First-principles data

[WC] wurtzite BeO in P63mc, No. 186: V/N = 7.0 Å³/atom [experiment: volume = 6.90 Å³/atom (diffraction)]
[r2SCAN+rVV10] trigonal TaMoTiSe6 in P3m1, No. 156: DOS within ~0.2 eV of E_F = 0.446 states/eV per atom, VRH shear modulus G = 29.50 GPa, E_Hill = 71.85 GPa, c11 = 138.2 GPa, c12 = 25.45 GPa, c13 = 16.80 GPa
[DFT-HSE06] monoclinic Ni2Pt2CoMn in P2/m, No. 10 (remark: doubtful): V/N = 13.6 Å³/atom
[MACE-MPA-0 (machine-learned potential)] triclinic TiCa4N4 in P-1, No. 2, uniaxial [001] strain of -2%: E_strained − E_unstrained = 1.218 meV/atom, tension-positive uniaxial stress = -1.176 GPa
[DFT-PBEsol] monoclinic CrLi2Br4 in C2/m, No. 12, (010)-plane biaxial strain: +0.8%: harmonic mean of the directional hole effective masses = 3.426 m_e, maximum local spin moment = 3.391 Bohr magnetons, E_strained − E_unstrained = 0.245 meV/atom, average in-plane stress (tensile positive) = 0.305 GPa
[r2SCAN+D3(BJ)] cubic Ag in Im-3m, No. 229, uniaxial [001] strain of +2.4% (remark: doubtful): E_strained − E_unstrained = -3.163 meV/atom
[PET-OMAD-S+D3(BJ) (machine-learned potential)] orthorhombic C12H14Ru in P212121, No. 19, pressure: 3 GPa (remark: without LO-TO splitting): highest phonon wavenumber at q = 0 (without LO–TO splitting) = 3147 1/cm
[DFT-PBEsol] HfZrIr2Co2In2 in P-4m2: E_form = -0.46 eV atom⁻¹
[PET-OMat-S (machine-learned potential)] rhombohedral Sn2Hg3S2Te3 in R3m, No. 160: E_form = -0.11 eV atom⁻¹
[vdW-DF3-opt1] trigonal GeSe2 in P-3m1, No. 164: V/N = 22.5 Å³/atom
[PET-OMat-S (machine-learned potential)] orthorhombic PbTi3 in Cmcm, No. 63 (remark: without LO-TO splitting): highest phonon wavenumber at q = 0 (without LO–TO splitting) = 252 1/cm
[DFT (LDA)] monoclinic C5H11NO2 in P21/c, No. 14: average electron effective mass = 2.57 m_e